Simulation summary

[DFT (PBEsol)] cubic PtPdSi (F-43m): volume per atom = 15 A^3/atom
[EAM (force field)] 4H-Ag (P63/mmc): volume per atom = 17 A^3/atom [lab value: volume = 18.04 Å³/atom (diffraction)]
[HSE06+BSE] trigonal SnSiO4 (P321): binding energy of the lowest zero-momentum exciton = 1.328 eV, lowest dipole-allowed exciton energy = 2.776 eV, BSE refractive index at 589 nm = 1.678
[DFT (r2SCAN)] hexagonal NiRu7 (P-6m2), biaxial ε_∥ = -0.5%, (10-10) plane: volume per atom = 13 A^3/atom